DFT results

vdW-DF3-opt1 predicts that Ga₂S₂Te (I4₁md) has a volume of 25.2 Å3/atom. r²SCAN+D3(BJ)+SOC predicts that Cd₂HgMgSe₄ (cadmium mercury magnesium selenide) (Pmm2) has a volume of 27.8 Å3/atom. DFT (PBEsol) predicts that intermetallic Hf₂TiAu₉ (P3̄m1) has a volume of 17.7 Å3/atom. r²SCAN+SOC gives intermetallic Sc₄Au₃In (R3̄m) (+1% biaxial strain in the (10-10) plane) a volume of 20.2 Å3/atom. BEEF-vdW predicts that Hf₄InPtN₂ (hafnium indium platinum nitride) (P6̄m2) has a volume of 16.3 Å3/atom. DFT (r2SCAN) gives Ru₄Zr₃Ge (ruthenium zirconium germanide) (Im3̄m) a volume of 16.2 Å3/atom. As measured, TiCu2Al (Fm-3m) has a volume of 13.66 Å³/atom (diffraction). PBEsol+SOC gives intermetallic TiCu₂Al (Fm3̄m) a volume of 13.2 Å3/atom. PET-OMAD-S (machine-learned potential) predicts that Sc₄YN₅ (scandium yttrium nitride) (I4/m) has a volume of 11.8 Å3/atom. DFT (r2SCAN) gives MgCu₂GeTe₄ (I4̄2m) a volume of 28.4 Å3/atom. Experimentally, Ge (Fd-3m) has a volume of 22.64 Å³/atom (298 K, diffraction). PET-OMAD-S (machine-learned potential) predicts that germanium (Cmcm) has a volume of 24.7 Å3/atom. sX-LDA predicts that ScAlN2 (P4/mmm) (at 6 GPa) has a volume of 9.5 Å3/atom. MACE-MPA-0 (machine-learned potential) gives Ag₂Cu₂TiSe₄ (silver copper titanium selenide) (I4̄2m) a volume of 23.2 Å3/atom. PET-MAD-S 1.6 (machine-learned potential) predicts that Cd₅SSeTe₃ (R3m) has a volume of 31.8 Å3/atom. DFT (r2SCAN) predicts that BaAgO₂ (barium silver oxide) (P4/mmm) has a volume of 16.7 Å3/atom. SevenNet-l3i5 (machine-learned potential) gives Cr₂PdNi₃P₃ (chromium palladium nickel phosphide) (Amm2) a volume of 11.7 Å3/atom. DFT (PBEsol) gives AgCuZnPbSe₄ (I4̄) a volume of 24.8 Å3/atom.